FePd7 (Fm-3m) | SevenNet-0 (machine-learned potential) | enthalpy of formation 0.0 eV atom⁻¹
AuTlI4 (C2/m) | DFT-HSE06 | calculated minimum direct band gap 1.751 eV | median energy of optical excitations 5.488 eV
orthorhombic PbZrO3 | optPBE-vdW | calculated band gap 3.0 eV
NiAgCu6 (P2/m) | SevenNet-0 (machine-learned potential) | enthalpy of formation 0.1 eV atom⁻¹
CaNiSi2 (R-3m) | HISS (remark: without LO-TO splitting) | top zone-centre optical mode 351 cm^-1
K2PdF6 (Fm-3m) | SCAN+rVV10 | enthalpy of formation -2.4 eV atom⁻¹; vs observed: K2PdF6 (P-3m1): formation enthalpy = -2040 kJ/mol, or -2.349 eV per atom (at 298 K, by solution calorimetry)
LuIn2 (P6/mmm) | DFT-r2SCAN | bulk modulus K 68 GPa
Ba2HfO4 (I4/mmm) | BEEF-vdW | modulus of rigidity (Hill average) 59.18 GPa | Hill-averaged Young's modulus 150.1 GPa | elastic stiffness c11 218.7 GPa | elastic stiffness c12 54.33 GPa | elastic stiffness c13 62.24 GPa